Calculated properties

crystal  space group  method  result  experiment
triclinic Ta<sub>2</sub>NbMn<sub>9</sub>  P1  r2SCAN  elastic modulus c<sub>45</sub> 2.5 GPa; elastic modulus c<sub>46</sub> 0.9 GPa; elastic modulus c<sub>56</sub> 1.5 GPa  -
triclinic Li<sub>3</sub>Ni<sub>3</sub>FeO<sub>8</sub>  P-1  HSE06  computed minimum vertical gap between the valence and conduction bands 2.35 eV  -
monoclinic BaPtV<sub>2</sub>O<sub>8</sub>  C2/m  r2SCAN  elastic modulus c<sub>11</sub> 70.9 GPa; elastic modulus c<sub>12</sub> 35.2 GPa; elastic modulus c<sub>13</sub> 23.4 GPa; elastic modulus c<sub>22</sub> 156 GPa; elastic modulus c<sub>23</sub> 69.5 GPa; elastic modulus c<sub>33</sub> 106 GPa  -
HgNiF6  R-3  r2SCAN+U  linear pressure coefficient of E<sub>g</sub> 24.8 meV/GPa; computed V(dE_g/dV) -0.92 eV; computed slope of the minimum direct gap vs. ln(V/V<sub>0</sub>) -0.92 eV; bulk modulus of elasticity 37.1 GPa  -
triclinic Nd<sub>2</sub>Cu(SO<sub>4</sub>)<sub>2</sub>(TeO<sub>3</sub>)<sub>2</sub>  P-1  r2SCAN shifted to the HSE06 gap  refractive index in the long-wavelength limit 1.77; ε<sub>inf</sub> 3.12; refractive index n (λ = 589 nm) 1.79; Δn (long-wavelength limit) 0.081; double refraction for 589 nm light 0.089; Abbe value 55  -
SiP  R-3m  HSE06  computed minimum vertical gap between the valence and conduction bands 2.72 eV; computed energy gap including spin-orbit interaction 1.10 eV  SiP (Cmc21): band gap = 1.71 eV
orthorhombic NaTeF<sub>5</sub> (sodium pentafluorotellurate(IV))  Pnma  r2SCAN  average Bader charge of Na 0.92 e; average Bader charge of Te 2.77 e; average Bader charge of F -0.74 e  -
Ta3AsSe3  P63/m  HSE06  computed energy gap 0.00 eV  -
orthorhombic BaSrAuSi<sub>3</sub>  Fmmm  r2SCAN  Sr quadrupolar coupling magnitude 11.8 MHz; highest Sr NQR frequency 1.96 MHz  -
WMoSe4  P-6m2  r2SCAN+rVV10  tungsten electric field gradient (V<sub>zz</sub>) -17.5 ×10²¹ V/m²; (V<sub>xx</sub> − V<sub>yy</sub>)/V<sub>zz</sub> at the W site 0.00; molybdenum electric field gradient (V<sub>zz</sub>) -6.92 ×10²¹ V/m²; (V<sub>xx</sub> − V<sub>yy</sub>)/V<sub>zz</sub> at the Mo site 0.00; Mo quadrupolar coupling magnitude 3.68 MHz; highest Mo NQR frequency 1.11 MHz  -
monoclinic Ce<sub>2</sub>MgN<sub>2</sub>Se<sub>2</sub>  C2/m  r2SCAN  splitting of the top two valence bands 0.16 eV  -
monoclinic Pb<sub>2</sub>As<sub>3</sub>O<sub>6</sub>Br  P2<sub>1</sub>/m  r2SCAN  occupation n_4p per As atom 1.7; mean energy of the filled arsenic 4p states measured from the valence band edge -3.84 eV; occupation n_2p per O atom 4.9; mean energy of the filled oxygen 2p states measured from the valence band edge -3.28 eV; occupation n_4p per Br atom 5.5; mean energy of the filled bromine 4p states measured from the valence band edge -1.08 eV  -